DFT results

formula & symmetry & system & measured & functional & remark & result \\
\hline
ordered Al₂STe₁.₅Se₀.₅ & #1 & - & - & GGA-PBEsol & - & shear modulus (Hill average) 17.42 GPa; Young's modulus (Hill average) 42.75 GPa; highest zone-centre vibration of the computed cell 467.9 cm⁻¹; energy of mixing from Al2SSe2 and Al2STe2 in the Imm2 structure 8.148 meV/atom; Poisson's ratio (Hill average) 0.227; longitudinal speed of sound in a polycrystal 3.577 km/s \\
HfPt2Se5Te & Cm & - & - & HSE06+D3(BJ) & - & volume 22.5 Å³/atom \\
AlInSe₃ & #12 & - & - & DFT-LDA & - & mean electron mass 0.14 m_e \\
AlMo₂Nb & #40 & on the lattice of WMo2Al & - & HSE06 hybrid DFT & - & density of states within about 0.2 eV of the Fermi level 0.486 states/eV per atom \\
ordered CuZn₀.₅Cd₀.₅VO₄ & #12 & +4.5% biaxial strain in the (001) plane & - & r²SCAN+D3(BJ)-ATM & - & volume 12.1 Å³/atom \\
RuFe₃Sc₄ & #229 & - & - & GGA-PBEsol & - & density of states within about 0.4 eV of the Fermi level 1.303 states/eV per atom; spin polarisation near the Fermi level -60.53 %; shear modulus (Hill average) 43.67 GPa; Young's modulus (Hill average) 116.4 GPa; highest zone-centre vibration of the computed cell 279.8 cm⁻¹; largest spin moment on one atom 1.126 μB \\
InAgSTe & #24 & - & - & r2SCAN meta-GGA & - & lowest optical phonon at the zone centre (negative if imaginary) 17.25 cm⁻¹; mean lattice thermal conductivity at 300 K 0.755 W/(m K); mean lattice thermal conductivity at 300 K with a single isotope of each element 0.756 W/(m K) \\
ScAsS₃ & #161 & - & - & r2SCAN meta-GGA & - & volume 24.2 Å³/atom \\
Sr₅Sb₂OTe & #123 & - & - & GGA-PBEsol & - & volume 31.5 Å³/atom \\
Mn2OSe & I-42d & on the lattice of Zn2OSe & - & HSE06 hybrid DFT & doubtful & calculated band gap 1.19 eV \\
Ta₂BP & #194 & - & - & PET-OMAD-S (machine-learned potential) & - & lowest optical phonon at the zone centre (negative if imaginary) 95.29 cm⁻¹ \\
ordered Zn₀.₂₅Cd₀.₇₅Se₀.₅Te₀.₅ & #35 & - & - & r2SCAN meta-GGA & - & lowest optical phonon at the zone centre (negative if imaginary) 37.72 cm⁻¹; mean lattice thermal conductivity at 300 K 4.137 W/(m K); mean lattice thermal conductivity at 300 K with a single isotope of each element 4.190 W/(m K) \\
TiWSi₂ & #99 & - & - & LAK & - & calculated band gap 0.00 eV \\
In₂Ir₃CoZr₂ & #21 & +3% biaxial strain in the (010) plane & - & rev-vdW-DF2 & - & net moment 0.09 μB/atom \\
Ni₂Sr₄Ba₂SO₇ & #2 & - & - & HSE06 hybrid DFT & - & calculated band gap 3.32 eV \\
In6P3SbAs2 & C2/m & - & - & r2SCAN meta-GGA & doubtful: the cell and its end members may not have kept one structure & energy of mixing from In2PSb and In2PAs in the C2/m structure 7.312 meV/atom \\
SrMgSn3 & I-4m2 & - & - & r2SCAN meta-GGA & - & volume 29.8 Å³/atom \\
BiInCl₆ & #149 & - & - & r²SCAN+D3(BJ) & - & hole mass (harmonic mean over directions) 2.578 m_e \\
InIrTiMg & #216 & - & - & r2SCAN meta-GGA & - & bulk modulus 148 GPa \\
AlIn3Si2S2 & C2 & - & - & PET-MAD-S 1.6 (machine-learned potential) & - & shear modulus (Hill average) 24.67 GPa; Young's modulus (Hill average) 64.78 GPa; highest zone-centre vibration of the computed cell 436.0 cm⁻¹; energy of mixing from Al2SiS and In2SiS in the I-42d structure -3.502 meV/atom; Poisson's ratio (Hill average) 0.313; longitudinal speed of sound in a polycrystal 4.765 km/s \\
TiSi2O6 & C2 & - & - & rSCAN & doubtful: it includes the strain energy of another functional's geometry & energy of mixing from SiO2 and TiO2 in the P3221 structure 8.647 meV/atom \\
GaPtFeMn & #216 & - & - & HSE06 hybrid DFT & - & calculated band gap 0.00 eV \\
GaNaFr₂Cl₆ & #225 & - & - & r2SCAN meta-GGA & doubtful & hole mass (harmonic mean over directions) 1.944 m_e \\
MAX-phase GaMo₂C & - & - & a = 3.01, c = 13.18 Å (powder), density = 8.79 g/cm³ (theoretical density from lattice parameters) & r2SCAN meta-GGA & - & lattice constant a 3.059 Å; lattice constant c 13.07 Å; density 8.580 g/cm³; mean distance to the nearest neighbour 2.273 Å \\